Sc4Ir3Sn [P4/mmm], (112) surface
functional: RPBE
remark: on (112), next to Ir and Sc
dissociative adsorption barrier of gas-phase N2 (RPBE): 0.70 eV
activation barrier E_a for N2(ads) dissociation calculated with the RPBE functional: 0.96 eV
RPBE energy of the N2 dissociation transition state relative to the gas-phase molecule and clean surface: 0.70 eV
final-state energy E_FS for N2 dissociation (adjacent fragments, RPBE): -0.95 eV

AgMgGe22O47 [Pm]
functional: r²SCAN
maximum magnetic moment on an individual atom: 0.51 Bohr magnetons
J_s: 0.00 T
energy gain of the FM state over the most stable alternative spin configuration: -1 meV per magnetic atom

LiCa2IBr2ClF [P-1]
functional: r²SCAN+rVV10, from the elastic constants
polycrystalline longitudinal sound velocity: 3.03 km s⁻¹
polycrystalline shear wave velocity v_s: 1.51 km s⁻¹
Debye temperature (T_D) derived from the elastic tensor: 156 K

Cd2TiGeO6 [P21/c]
functional: HSE
calculated min. direct gap: 3.60 eV
calculated E_gap with SO coupling: 3.60 eV

Pd2PtAl6 [P-3m1], compare: elements
functional: GGA-PBEsol
volume calculated with the PBEsol functional: 17.03 Å^3/atom
PBEsol formation energy: -0.696 eV per atom

antifluorite Rb2O
functional: r²SCAN
formation energy per atom: -1.06 eV per atom
measured: formation enthalpy -330 kJ/mol (antifluorite, 298 K)

MgGa2GeP4 [I-4]
functional: r²SCAN
formation energy per atom: -0.43 eV per atom

Li2BaSrGa2N4 [P2_1]
functional: r²SCAN
shear modulus G: 50 GPa
Young's modulus of elasticity: 125 GPa

AlP [I-43d]
functional: r²SCAN
formation energy per atom: -0.50 eV per atom
measured: AlP (F-43m): formation enthalpy -166.5 kJ/mol (single crystal, 298 K)

SmScS3(121) [Pnma]
functional: r²SCAN
γ_surf: 0.75 J m⁻²

Sr4PdSe3 [P-6m2]
functional: r²SCAN+rVV10
formation energy per atom: -1.86 eV per atom

Ca6Zn15Sb14 [P3], ISPIN = 1
functional: HSEsol
calculated electronic band gap: 0.25 eV

Rb2MnSnSe2S2 [P-421m]
functional: HSE
calculated electronic band gap: 2.77 eV

Sr4Cu(PO4)3 [I-42d]
functional: the study of doping limits (r²SCAN, against HSE06's band edges)
n-type doping limit (E_CBM − E_F): 3.88 eV

KSrTiTaN4 [P4/nmm]
functional: r²SCAN
formation energy per atom: -1.31 eV per atom

Ni(OH)2 [P-3m1]
functional: r²SCAN+U+rVV10
maximum magnetic moment on an individual atom: 1.72 Bohr magnetons
J_s: 0.00 T
energy gain of the FM state over the most stable alternative spin configuration: -1 meV per magnetic atom
measured: ordered moment 2 μB (beta, brucite type, powder, for Ni, neutron diffraction)

Cu10Mn2Sb4S13 [I-42m]
functional: HSE
formation energy per atom: -0.42 eV per atom

RaNbO3 [Cmcm]
functional: r²SCAN+rVV10
formation energy per atom: -3.05 eV per atom

Cs3GdSc2O6 [C2/m]
functional: r²SCAN
formation energy per atom: -2.79 eV per atom

CsPdGa2 [R-3m]
functional: r²SCAN+rVV10
magnetic moment per atom: 0.00 μ_B/atom

Sr4GdSn11O16 [P1]
functional: HSE
calculated electronic band gap: 0.62 eV

Gd4NiSi3O13 [P6_3]
functional: HSE
calculated min. direct gap: 5.08 eV

YWN3 [Pnma]
functional: r²SCAN
density ρ: 7.04 g cm⁻³
formation energy with respect to competing phases: -154 meV/atom
crystal binding energy relative to isolated atoms: 6.51 eV per atom

Zn2Ga2S5 [P2_1]
functional: r²SCAN
compression modulus: 48 GPa

ThGeO4 [I41/amd]
functional: r²SCAN
magnetic moment per atom: 0.00 μ_B/atom

ZnBe3Se4 [I-42m]
functional: r²SCAN
formation energy per atom: -0.90 eV per atom

Gd5IrTe4(001) [I4/m]
functional: r²SCAN+rVV10
γ_surf: 0.65 J m⁻²

LiNi2Ga3(001) [P4/mmm], ISPIN = 1
functional: r²SCAN
γ_surf: 0.96 J m⁻²

AgNi2O4 [P2/m]
functional: r²SCAN
atomic volume: 11.9 Å^3/atom

FeB-type YNi [Pnma]
functional: r²SCAN
compression modulus: 82 GPa

V2O5 [P42/mbc]
functional: HSE
magnetic moment per atom: 0.00 μ_B/atom

Mg2SeS [P-6m2], magnesium-site lithium (Li(Mg))
functional: r²SCAN, against HSE06's band edges
depth of the impurity acceptor level above the top of the valence band: 0.20 eV
trap depth of the deepest defect level, relative to the nearest band edge: 0.20 eV